Simulation summary

At the PBEsol level, MgCoNi3O8 (space group R-3m) (-3% biaxial strain in the (11-20) plane) shows a volume of 9.6 A^3/atom.
At the r2SCAN level, Ru₄Si₃Ge (space group R3) (under uniaxial strain of +2.4% in the [1-100] direction, other dimensions fixed) shows an energy relative to the unstrained structure of 8.472 meV/atom and a uniaxial stress σ (positive in tension) of 8.242 GPa.
According to CHGNet 0.3.0+D3(BJ) (machine-learned potential), Mo₂W₂S₂Te₅Se (space group Cm) (+3% biaxial strain in (001), no Poisson relaxation) has an energy relative to the unstrained structure of 14.81 meV/atom and a mean in-plane stress σ∥ (positive = tensile) of 3.065 GPa.
Experiment gives MoCl3 (C2/c) at ambient pressure a volume of 22.32 Å³/atom (diffraction). At the r2SCAN level, MoCl₃ (space group Pm-3m) (pressure: 1 GPa) shows a volume of 26.8 A^3/atom.